Simulation summary

Formula & Symmetry & Case & Method & Remark & Volume [Å³ per atom] & observed \\
\hline
SiO2 & P6522 & - & SevenNet-l3i5 (machine-learned potential) & - & 18.4 & SiO2 (P3221): volume = 12.56 Å³/atom (298 K, diffraction) \\
FeMg$_6$LiO$_8$ & P4/mmm & - & PBE & - & 9.4 & - \\
Co$_{12}$Mn$_2$Ta$_3$Er$_2$ & R$\bar{3}$m & - & PBE & - & 14.0 & - \\
NiCoRuSi$_6$ & P3m1 & pressurized to 15 GPa & SevenNet-0 (machine-learned potential) & - & 12.8 & - \\
MoNbN$_2$ & P$\bar{3}$m1 & pressurized to 15 GPa & PET-OMAD-S (machine-learned potential) & - & 9.8 & - \\
tungsten triselenide (WSe$_3$) & P4/nmm & - & GFN1-xTB (tight binding) & doubtful: it relaxed to a cell whose proportions differ from the given one's by over 8% & 31.4 & - \\
SnSi$_5$ & P3m1 & - & PBE & - & 22.7 & - \\
sodium superoxide (NaO$_2$) & P4$_2$/mnm & - & PW91 & - & 13.6 & NaO2 (Pnnm): volume = 13.53 Å³/atom (diffraction) \\